Computed values

SOGGA run on W₂RhCo (I4/mmm, tetragonal), Ti on the W site, 1 in 16 finished: DOS near EF (about ±0.4 eV) = 0.674 states/eV per atom
HSE06 run on NbNi₅ (F4̄3m, cubic), neutral Ni vacancy (6-fold site), 24-atom cell finished: DOS near EF (about ±0.4 eV) = 0.524 states/eV per atom
PET-OMat-S (machine-learned potential) run on ScIrCoIn (F-43m) finished: ΔHf = -0.4 eV/atom
PBEsol run on NiGaSnSiO6 (R3) finished: magnetization M = 0.1 Bohr magnetons per atom
PBEsol run on BaCaAg₂Zn₂(112̄0) surface (P3̄m1, trigonal), 7.0 Å film finished: specific surface energy = 0.8 J/m²
PBEsol run on ScMnRuSi₂ (I4̄m2, tetragonal) (remark: without LO-TO splitting) finished: highest-frequency Γ mode without LO–TO splitting = 477 cm-1
PBEsol run on CdHgZn₂S₄ (I4̄, tetragonal), neutral Cd vacancy, 32-atom cell, from the pure elements finished: formation energy E_f = 3.6 eV
r2SCAN run on Fe5WSi4 (P4/mmm) finished: DOS near EF (about ±0.2 eV) = 0.252 states/eV per atom
HSE12+SOC run on Hf2VN3 (P-3m1) (remark: doubtful) finished: DOS near EF (about ±0.2 eV) = 0.342 states/eV per atom
HSE06 run on RbAu₃Se₂ (P3̄m1, trigonal) finished: second-order elastic constant C44 = 5.28 GPa, νH = 0.318, longitudinal wave speed cL in a polycrystal = 1.395 km/s, transverse wave speed cT in a polycrystalline solid = 0.720 km/s, θD from the mean sound velocity = 75.60 K
r2SCAN+D3(BJ) run on CaMg₃Zn(010) surface (P2₁/m, monoclinic), 8.5 Å film (remark: doubtful) finished: DOS near EF (about ±0.2 eV) = 0.454 states/eV per atom
SevenNet-0 (machine-learned potential) run on Mg₂AuAg (P4/mmm, tetragonal), neutral Mg on the Au site, 32-atom cell, from the pure elements (remark: doubtful: it relaxed to a cell whose proportions differ from the given one's by over 8%) finished: formation energy E_f = 1.2 eV
r2SCAN+rVV10 run on ZrSnS₄ (Pmn2₁, orthorhombic) finished: lattice constant a = 3.659 Å, cell length b = 6.419 Å, unit-cell parameter c = 11.88 Å, ρ_calc = 4.024 g/cc, mean NN distance = 2.557 Å, average spacing between adjacent layers = 5.940 Å
HSE06 run on Sr₂P₂O₇(110) surface (C2/m, monoclinic), 5.7 Å film finished: ionization energy = 6.5 eV
PBEsol run on CoAg(112̄0) surface (P3m1, trigonal), 5.4 Å film finished: vacuum work function = 4.3 eV
MACE-MPA-0 (machine-learned potential) run on PuH2 (Fm-3m), La substituting for Pu, 1 in 8 (remark: not the ground state) finished: substitution energy = -0.4 eV
r2SCAN run on CaCu3Sn4O12 (Im-3) finished: max. atomic spin moment ms = 0.675 μB
r2SCAN run on Ta₂W₂Mo(0001) surface (R3̄m, rhombohedral), 13.7 Å film finished: DOS near EF (about ±0.2 eV) = 0.789 states/eV per atom
HSE06 run on β-InSe, Co on the Se site, 6.25% Co (remark: doubtful: the moment doesn't fit the electron count, so bands are partly filled on this k-mesh) finished: theoretical widest band gap in the vicinity of the Fermi level = 0.686 eV, theoretical highest occupied to lowest unoccupied eigenvalue gap = 0.000 eV, total magnetization of the cell = 1.498 μB, max. atomic spin moment ms = 1.902 μB; vs experiment: undoped InSe (P63/mmc): band gap = 1.34 eV (12 K, photoluminescence)
HSE06 run on SbGaS₂Te (Cc, monoclinic), Bi on the Te site, 1 in 6 (remark: doubtful) finished: theoretical widest band gap in the vicinity of the Fermi level = 0.885 eV
HSE06+D3(BJ) run on Th₂S₂SeH₂ (R3̄m, rhombohedral), isolated sheet, 3 layers finished: theoretical minimum direct band gap = 3.661 eV, hole eff. mass (directional harmonic avg.) = 0.902 mₑ
PBEsol run on NpIrSn (P-62m), (10-10) surface, 12.6 Å film finished: DOS near EF (about ±0.2 eV) = 2.473 states/eV per atom, degree of spin polarisation around EF = 78.75 %, max. atomic spin moment ms = 3.443 μB
LDA (VWN) run on C (Fd3̄m, cubic) finished: theoretical band gap = 4.1 eV; vs experiment: band gap = 5.5 eV (diamond, bulk)
r2SCAN run on Ta₃VCr₇Al (P3m1, trigonal), neutral Cr vacancy (site 2 of 3), 36-atom cell, from the pure elements finished: formation energy E_f = 2.8 eV
HSE06 run on KRhSe₂(101̄0) surface (P3̄m1, trigonal), 9.9 Å film finished: specific surface energy = 0.5 J/m²
PBEsol run on VRh₃Ga₂ (P4/mmm, tetragonal) finished: bulk elastic modulus = 229 GPa
SCAN run on SrY₂Te₄ (P2/m, monoclinic), neutral interstitial H atom, 28-atom cell finished: theoretical widest band gap in the vicinity of the Fermi level = 1.194 eV, theoretical highest occupied to lowest unoccupied eigenvalue gap = 0.000 eV
r2SCAN+D3(BJ)-ATM run on K2AuSb (Cmcm), neutral Sb vacancy, 32-atom cell, from the pure elements (remark: doubtful: it includes the strain energy of another functional's geometry) finished: formation energy E_f = 3.0 eV
r2SCAN run on BaSr₂Zn (P4mm, tetragonal), neutral Sr vacancy (12-fold site), 32-atom cell finished: DOS near EF (about ±0.4 eV) = 1.046 states/eV per atom
HISS run on CaSb₂F₁₂, isolated sheet finished: E_vac − E_CBM = 4.7 eV
mTASK run on Sr₅O₄(101) surface (I4/m, tetragonal), 8.8 Å film finished: vacuum work function = 2.4 eV
r2SCAN run on Ru4PdSi5 (P4/mmm), (110) surface, 6.2 Å film finished: DOS near EF (about ±0.2 eV) = 0.477 states/eV per atom